Calculated properties

Calculations on BInNbTi₂ (space group P4/mmm) with GGA-PBEsol yield a cell volume per atom of 16.0 Å³/atom. Calculations on Sc4HfZrIn2 (space group I4/mmm) with HSE yield an incompressibility of 77 GPa. Calculations on AgPdTi₆ (space group Pm-3) with EAM (force field) yield a cell volume per atom of 17.9 Å³/atom. With r²SCAN, we obtain for Sn2OFBr (space group Cmme) (+1.8% shear strain between [010] and [001]) a mean nearest-neighbor separation of 2.417 angstrom, a minimum first-shell distance around Sn of 2.235 angstrom and a distance from Sn to its farthest first-shell neighbor of 2.645 angstrom. With SevenNet-l3i5 (machine-learned potential), we obtain for HfNiPdPt (space group Pmmm) a Voigt–Reuss–Hill shear modulus of 62.17 GPa, a VRH Young's modulus of 168.1 GPa, a Poisson's ratio ν_H in the Hill approximation of 0.352, an isotropic aggregate V_P of 4.316 km s⁻¹, a S-wave velocity of the polycrystalline material of 2.064 km s⁻¹ and a θ_D^el of 278.2 K. Calculations on face-centered cubic Pd (ε_biax = -0.75% in the (111) plane) with rMS-RPBEl yield an average DOS within approximately ±0.2 eV of the Fermi level of 2.096 states/eV per atom, a mean magnitude of the group velocity on the Fermi surface of 3.057 10⁵ m/s, a ħω_p (directional average) of 7.496 eV, a ħω_p,ab of 7.625 eV, a free-carrier plasma energy in the c direction of 7.233 eV and an orientationally averaged ρλ figure of merit of 4.285 10⁻¹⁶ Ω m². As measured, unstrained Pd (Fm-3m) has a plasma energy of 5.67 eV (from infrared Drude fit, optical) and a plasma energy of 5.5 eV. With GGA-PBEsol, we obtain for BeHg₂Te₄Zn (space group Pmm2) an effective mass of electrons of 0.05 m_e. With TM, we obtain for Co₃Si (space group P6₃/mmc) (ε_biax = +1% in the (10-10) plane) a cell volume per atom of 10.3 Å³/atom. With SevenNet-l3i5 (machine-learned potential), we obtain for AlAs₃Ga₄P₂ (space group R3m) (ε_biax = +1.5% in the (0001) plane) a wavenumber of the lowest-lying optical phonon at the Brillouin zone centre (negative if imaginary) of 45.26 cm-1. With LDA, we obtain for Co₃Ge₄Ir (space group Pm) (remark: doubtful: it includes the strain energy of another functional's geometry) an energy of mixing ΔE_mix (reference states: CoGe and IrGe, both in space group Pnma) of 2.078 meV per atom. Calculations on Ba2SrCl6 (space group P-62m) with r²SCAN yield a cell volume per atom of 27.9 Å³/atom. Calculations on TiSiC2 (space group P63mc) (on the lattice of HfSiC2) with LDA yield a theoretical minimum direct band gap of 1.046 eV. With LDA, we obtain for α-ZnP2 (space group P43212) (+3% biaxial strain in the (001) plane) a theoretical minimum direct band gap of 1.170 eV. In the lab, unstrained ZnP2 (P43212) shows a smallest direct gap of 2.46 eV (at an unstated temperature). With optB88-vdW, we obtain for GeSi₂ (space group P-3m1) a theoretical band gap of 0.62 eV. With GGA-PBEsol, we obtain for AlMgN₃Si (space group P2₁) a S-wave velocity of the polycrystalline material of 5.864 km s⁻¹ and a θ_D^el of 883.1 K. With BEEF-vdW, we obtain for BiGd₂O₂ (space group I4/mmm) (-0.5% strain applied along the [001] axis) an average DOS within approximately ±0.2 eV of the Fermi level of 0.159 states/eV per atom, a DOS spin polarization near E_F of -16.58 %, a highest spin moment of any atom of 6.743 Bohr magnetons, an energy relative to the unstrained structure of 0.251 meV per atom and a tension-positive uniaxial stress of -0.428 GPa.